DFT results

DFT (PBEsol) gives Ga2Al3N5 (R3m) a hole mass (harmonic mean over directions) of 0.566 m_e, a shear modulus (Hill average) of 113.4 GPa, a Young's modulus (Hill average) of 285.4 GPa, an elastic constant C11 of 386.9 GPa and an elastic constant C12 of 119.9 GPa.
r2SCAN+SOC predicts that ScZrV$_2$Bi$_2$ intermetallic (I4mm, No. 107) has a density of states within about 0.2 eV of the Fermi level of 0.683 states/eV per atom.
DFT (LDA) gives Ga$_2$B$_2$P$_3$Sb (R3m, No. 160) a calculated band gap of 0.50 eV.
DFT (PBEsol) predicts that GeSi$_7$C$_2$ (R3m, No. 160) has a bulk modulus of 106 GPa.
In the lab, unstrained HgTe (F-43m) shows a volume of 34.01 Å³/atom (diffraction). Stillinger-Weber (force field) gives HgTe (mercury(II) telluride) (F-43m, No. 216) (+1% biaxial strain in the (110) plane) a volume of 34.0 Å³ per atom.
r2SCAN+D3(BJ) gives InGaSTe (P-3m1, No. 164) (-1.5% biaxial strain in the (0001) plane) a strain normal to the (0001) plane of 1.007 %.
DFT (LDA) gives the magnesium hafnium oxide Mg$_2$HfO$_4$ (C2/m, No. 12) a volume of 12.4 Å³ per atom.
DFT (r2SCAN) gives cubic Laves phase NbCr$_2$ (+2.4% uniaxial strain along [110]) a lowest optical phonon at the zone centre (negative if imaginary) of 189.2 cm⁻¹.
DFT (PBEsol) gives TaRu2 (P63/mmc) a bulk modulus of 283 GPa.
PBEsol+SOC gives FePdNi$_4$ intermetallic (F-43m, No. 216) a density of states within about 0.2 eV of the Fermi level of 1.197 states/eV per atom, a largest spin moment on one atom of 3.033 μB and a largest orbital moment on one atom, in size of 0.051 μB.
r2SCAN+SOC gives Mo$_4$ZnC$_2$P (P-6m2, No. 187) a density of states within about 0.2 eV of the Fermi level of 0.448 states/eV per atom.
DFT (PBEsol) predicts that Ag$_2$LiAsTeSe$_3$ (P1, No. 1) has a shear modulus (Hill average) of 8.38 GPa, a Young's modulus (Hill average) of 22.59 GPa, a highest zone-centre vibration of the computed cell of 373.7 cm⁻¹, an energy of mixing from Ag2LiAsSe4 and Ag2LiAsTe4 in the I-4 structure of -8.700 meV/atom, a Poisson's ratio (Hill average) of 0.348 and a longitudinal speed of sound in a polycrystal of 2.534 km/s.
DFT (LDA) predicts that the sodium potassium bromide NaK$_2$Br$_3$ (I4/mmm, No. 139) has an elastic constant C13 of 6.51 GPa, an elastic constant C33 of 57.06 GPa, an elastic constant C44 of 5.79 GPa, a Poisson's ratio (Hill average) of 0.298, a longitudinal speed of sound in a polycrystal of 3.472 km/s and a transverse speed of sound in a polycrystal of 1.863 km/s.
When NiSe (P63/mmc) is measured, the volume is 15.55 Å³/atom (diffraction). DFT (PBEsol) predicts that NiSe (nickel monoselenide) (P4$_2$/mmc, No. 131) has a volume of 18.2 Å³ per atom.
hybrid DFT (HSE06) predicts that SrMgS$_2$O$_8$ (P-3m1, No. 164) has a density of 3.189 g/cm³, a mean distance to the nearest neighbour of 1.612 Å, a lattice constant a of 5.107 Å, a lattice constant c of 7.007 Å and a mean distance from the Sr site to its 6 nearest neighbours of 2.685 Å.
RS-DDH predicts that HfGe2SiO8 (I-4m2) has a calculated band gap of 4.17 eV.